Mg₂GePBr₃ (No. 123) by PBE+D3 (remark: doubtful) -> near-Fermi-level density of states (DOS, window half-width ≈ 0.2 eV) 0.108 states/eV per atom
A-lanthanum(III) oxide, +1% (0001) biaxial strain by DFT (PBE) -> lowest zone-center optical phonon frequency (negative if imaginary) 97.65 cm⁻¹, average ε_∞ 4.766 [expt.: unstrained La2O3 (P-3m1): electronic permittivity 4 (from refractive index squared)]
FeCo2 (P-3m1) by MS2 -> near-Fermi-level density of states (DOS, window half-width ≈ 0.2 eV) 0.684 states/eV per atom, average electron speed at the Fermi level 3.904 10⁵ m/s, spin polarization near the Fermi level -53.23 %, maximum spin magnetic moment on a single atom 2.576 Bohr magnetons
Nb₅C₂N₃ (No. 166) by SevenNet-l3i5 (machine-learned potential) -> formation energy -0.78 eV/atom
WMoS₂Se₂ (No. 156), at 2 GPa by PBE0@PBE -> computed direct band gap 2.580 eV [expt.: WMoS2Se2 (alloy, P63/mmc): optical gap 1.74 eV (nanostructure, UV-Vis absorbance)]
GaAsP₂Se₆ (No. 4) by DFT (PBEsol) -> computed direct band gap 0.443 eV
CaHfO₂ (No. 160) by DFT (PBEsol) (remark: doubtful) -> hole eff. mass (directional harmonic avg.) 1.274 m₀
PtAgCu₂ (No. 10) by DFT (PBEsol) -> minimum first-shell coordination distance d_min of Pt 2.642 Å, maximum distance from Pt to its first-shell neighbors 2.764 Å
Zr₂N₂O (No. 139) by SevenNet-0 (machine-learned potential) -> bulk elastic modulus 132 GPa
Mg₂GeSiN₄ (No. 7), -1% [100] uniaxial strain by rSCAN -> hole eff. mass (directional harmonic avg.) 1.504 m₀
Mn₂SeTe, 2D sheet by DFT (PBE) -> near-Fermi-level density of states (DOS, window half-width ≈ 0.2 eV) 0.553 states/eV per atom, spin polarization near the Fermi level 42.57 %, maximum spin magnetic moment on a single atom 1.507 Bohr magnetons
Ge₄ScBi₃Te₁₀ (No. 6), +1.5% (001) biaxial strain by r²SCANh (remark: doubtful: the step to a band edge, which was taken from another method's bands, may not hold here) -> computed direct band gap 1.106 eV
α-quartz germanium oxide (No. 154), +1.5% [1-100] uniaxial strain by DFT (PBEsol) -> static dielectric constant 6.4 [expt.: unstrained GeO2 (phase not stated): static permittivity 7.44 (in the basal plane, 298 K, infrared)]
Hf2Ta3C5 (R-3m) by r2SCAN meta-GGA -> near-Fermi-level density of states (DOS, window half-width ≈ 0.2 eV) 0.255 states/eV per atom
IrRh (No. 47) by RPBE -> atomic volume 14.5 Å3/atom
defect stannite zinc gallium sulfide by HSE06@PBE -> computed bandgap 3.14 eV